Simulation summary

LiI in #225 / DFT-HSE06 / isotropic shear modulus: 12.9 GPa / E (polycrystalline average): 31.8 GPa / aggregate Poisson's ratio: 0.234 / C11: 33.4 GPa / C12: 13.1 GPa / C13: 13.1 GPa; vs lab value: shear modulus = 10.89 GPa (rock salt, single crystal, 295 K, Hill average of single-crystal constants, ultrasonic pulse), Young's modulus = 27.45 GPa (NaCl structure, polycrystal, 298 K, Voigt-Reuss-Hill average of single-crystal constants, from single-crystal elastic constants), Poisson's ratio = 0.261 (rock salt, single crystal, 295 K, Hill average of single-crystal constants, ultrasonic pulse), C11 = 28.5 GPa (300 K), C12 = 14 GPa (single crystal, 298 K)
Bi4Ge3O12 in #220, structure relaxed at the r²SCAN level / G0W0 from HSE06 / theoretical lowest direct bandgap: 6.04 eV; vs lab value: band gap = 4.1 eV (eulytite, 298 K, approximate value)